First-principles data

When hcp copper (space group P6_3/mmc, hexagonal) is calculated with EAM (force field), the average volume per atom is 12.0 Å³ per atom. As measured, Cu (Fm-3m) has a volume of 11.79 Å³/atom (293 K, diffraction).
When In (space group Pm-3m) is calculated with DFT-LDA, the average volume per atom is 26.5 Å³ per atom. Experiment gives In (I4/mmm) a volume of 26.02 Å³/atom (diffraction).
We ran r2SCAN meta-GGA on CdGeBi2 (space group I-42d, tetragonal) and found that its average volume per atom is 34.8 Å³ per atom.
We ran r2SCAN meta-GGA on WSeO6 (space group P4mm, tetragonal) and found that its average volume per atom is 13.2 Å³ per atom.
We ran vdW-DF-cx on HfTa2C2Si (space group P-3m1, trigonal) (at 5 GPa) and found that its average volume per atom is 13.1 Å³ per atom.
We ran MACE-MPA-0 (machine-learned potential) on tetragonal perovskite barium metatitanate and found that its average volume per atom is 13.4 Å³ per atom. In the lab, BaTiO3 (P4mm) shows a volume of 12.81 Å³/atom (298 K, diffraction).
We ran SevenNet-l3i5 (machine-learned potential) on BaAl2ZrO6 (space group R32, rhombohedral) (at 4 GPa) and found that its average volume per atom is 10.9 Å³ per atom.
We ran SevenNet-l3i5 (machine-learned potential) on Pt2GeSi (space group Pmn21) (+1% biaxial strain in the (010) plane) and found that its average volume per atom is 16.3 Å³ per atom.
We ran PET-OMat-S (machine-learned potential) on simple cubic elemental bismuth and found that its average volume per atom is 35.3 Å³ per atom. When Bi (R-3m) is measured, the volume is 34.99 Å³/atom (4 K, diffraction).
When TiTaSiGe (space group Pmmm, orthorhombic) (ε_biax = +0.75% in the (001) plane) is calculated with DFT (PBEsol), the average volume per atom is 15.5 Å³ per atom.
When 2H-carborundum (ε_biax = +1.5% in the (0001) plane) is calculated with PET-OMat-S (machine-learned potential), the average volume per atom is 10.8 Å³ per atom. Experimentally, unstrained SiC (P63mc) has a volume of 10.34 Å³/atom (diffraction).
We ran DFT (PBEsol) on YAl2N3 (space group Cmc21) and found that its average volume per atom is 12.4 Å³ per atom.